[r²SCAN] cubic Sr6Ga2O (space group Fm-3m, no. 225): V/N = 32.1 Å³/atom
[SCAN] RuNiCu (space group Imm2), at 5 GPa: V/N = 11.5 Å³/atom
[HISS] hexagonal NbC (space group P-6m2, no. 187): V/N = 11.3 Å³/atom; vs experiment: NbC (Fm-3m): volume = 11.16 Å³/atom (diffraction)
[HSE06] trigonal ordered Pb2MgSe2.5Te0.5 (space group P-3m1, no. 164), (11-20) plane strained biaxially by +2.4%: V/N = 28.1 Å³/atom